Simulation summary

* Li4TaBiNb2O12 (space group R3), +3% uniaxial strain along [0001], other dimensions held: r2SCAN+D3(BJ) mean electron mass 2.44 m_e
* iron selenide (FeSe) (space group P63/mmc, hexagonal): LDA theoretical band gap 0.00 eV
* Sc2AsPO8 (space group I-4m2, tetragonal), -0.75% (001) biaxial strain: r²SCAN volume 11.0 Å³/atom
* K2TaVO6 (space group P4/mmm, tetragonal), at a pressure of 10 GPa: PBE (remark: doubtful: the gap is so narrow that the bands may be crossed or inverted) theoretical smallest direct gap 0.712 eV
* ScSbTe3 (space group Immm, orthorhombic): SevenNet-l3i5 (machine-learned potential) energy of formation -0.47 eV/atom
* GeSi3O8 (space group C2, monoclinic), -0.8% uniaxial deformation along [100]: HSE06@PBE theoretical smallest direct gap 6.557 eV
* Hf3SSe5 (space group R3), +0.5% biaxial strain in the (0001) plane: optB88-vdW hole mass (harmonic mean over directions) 0.606 m_e, energy relative to the unstrained cell 0.560 meV/atom, mean in-plane stress, positive in tension 0.704 GPa
* zinc silicon nitride (ZnSiN2) (space group P3m1, trigonal): revPBE volume 11.0 Å³/atom
* In2PSb (space group P3m1): PET-OMAD-S (machine-learned potential) (remark: without LO-TO splitting) top optical phonon 306 cm-1
* coesite (silica): MACE-MPA-0 (machine-learned potential) (remark: without LO-TO splitting) top optical phonon 1176 cm-1; vs lab value: SiO2 (rutile (stishovite), P42/mnm): highest zone-centre phonon = 967 cm⁻¹ (Raman scattering)
* Sn2GeSiO6 (space group R3, rhombohedral): HSE06@PBE theoretical band gap 2.67 eV
* KO4Br (space group I41/a, tetragonal): PW91 hole mass (harmonic mean over directions) 4.787 m_e
* WMoSi4 (space group Cmmm, orthorhombic), +3% (100) biaxial strain: PET-OMAD-S (machine-learned potential) (remark: without LO-TO splitting) top optical phonon 384 cm-1
* HfRu2IrO8 (space group C2/m): RPBE density of states within about 0.4 eV of the Fermi level 0.648 states/eV per atom
* TiWAl (space group P-6m2, hexagonal), at a pressure of 5 GPa: PET-OMat-S (machine-learned potential) volume 15.6 Å³/atom
* lithium niobate (LiNbO3) (space group C2/m, monoclinic): PET-OMat-S+D3(BJ) (machine-learned potential) volume 12.0 Å³/atom; vs lab value: LiNbO3 (R3c): volume = 10.62 Å³/atom (293 K, diffraction)
* GeSi7 (space group Amm2, orthorhombic), (100)-plane biaxial strain: +1%, cell clamped out of plane: optB86b-vdW theoretical band gap 0.47 eV
* Ge2Ga2O5 (space group P-3m1, trigonal): rVV10 volume 12.2 Å³/atom
* B3 magnesium sulfide: PBE Poisson's ratio (Hill average) 0.341, longitudinal speed of sound in a polycrystal 6.363 km/s, transverse speed of sound in a polycrystal 3.125 km/s, elastic Debye temperature 366.8 K
* ZrWO5 (space group I4mm, tetragonal): PBE (remark: doubtful: it includes the strain energy of another functional's geometry) energy of formation -2.63 eV/atom
* cubic rubidium selenide: PBE0 theoretical band gap 3.57 eV
* SnSSe (space group P3m1, trigonal), -1.2% (0001) biaxial strain: CHGNet 0.3.0+D3(BJ) (machine-learned potential) energy relative to the unstrained cell 1.421 meV/atom, mean in-plane stress, positive in tension -0.842 GPa
* LuGaPAs (space group Pmm2, orthorhombic), +1.6% (010) biaxial strain: PBEsol volume 26.0 Å³/atom
* tin dioxide (SnO2), isolated sheet, ΔL/L_0 = +2% along the in-plane direction orthogonal to a shortest lattice vector, other dimensions clamped: vdW-DF2 electron affinity 6.85 eV